Calculated properties

G0W0@PBE gives rhombohedral perovskite caesium germanium chloride (cell and ions relaxed in r2SCAN+rVV10) a calculated smallest valence-to-conduction band separation at the same k-point of 3.17 eV.
vdW-DF-cx predicts that thallous oxide [R$\bar{3}$m, No. 166] has a lattice constant a of 3.519 Å and a unit cell dimension c of 37.755 Å. Experiment gives Tl2O (R-3m) a = 3.516, c = 37.67 Å (trigonal).
HSE06+D3 predicts that 9R-BaRuO3 [R-3m] has a lattice constant a of 5.688 Å and a unit cell dimension c of 21.329 Å. In experiments on it, a = 5.75, c = 21.6 Å (9R, ceramic).
PBE0 predicts that disodium metasilicate [Cmc2$_1$, No. 36] has a lattice constant a of 10.528 Å, a b of 6.087 Å and a unit cell dimension c of 4.817 Å. In the lab, it shows a = 10.43, b = 6.02, c = 4.81 Å (diffraction, on the paper's own axes).
PBE0 predicts that C15 HfV2 [Fd-3m] has a Debye temperature (Θ$_D$) of 359 K. In the lab, HfV2 (Fd-3m) shows a Debye temperature of 187 K (Laves phase, calorimetric).
DFT-PBEsol gives CaMg$_2$Bi$_2$ [P$\bar{3}$m1, No. 164] a lattice constant a of 4.736 Å and a unit cell dimension c of 7.590 Å. In experiments on it, a = 4.73, c = 7.68 Å (Al2CaSi2 type, X-ray diffraction).
RPBE predicts that BaEu$_2$ZnO$_5$ [Pnma, No. 62] has a net magnetic moment μ of 1.33 μ_B/atom.
optB86b-vdW gives cadmium telluromolybdate [P$\bar{4}$2$_1$m, No. 113] a lattice constant a of 5.293 Å and a unit cell dimension c of 9.041 Å. Experiment gives CdMoTeO6 (P-421m) a = 5.284 Å (tetragonal).
DFT-HSE06 predicts that beta-gallium monosulfide (cell and ions relaxed in r2SCAN+rVV10) has a calculated energy gap of 2.35 eV. In experiments on it, the band gap is 2.5 eV.
HSEsol predicts that rock salt europium(II) selenide has a calculated smallest valence-to-conduction band separation at the same k-point of 0.94 eV.
OFR2 gives full-Heusler Ni$_2$ZrSn a volume per atom of 15.2 Å3/atom. In the lab, Ni2ZrSn (Fm-3m) shows a volume of 15.45 Å³/atom (diffraction).
DFT-HSE06 predicts that zinc blende ZnTe has a formation enthalpy of -0.62 eV/atom. In experiments on ZnTe (F-43m), the formation enthalpy is -119.3 kJ/mol (298 K).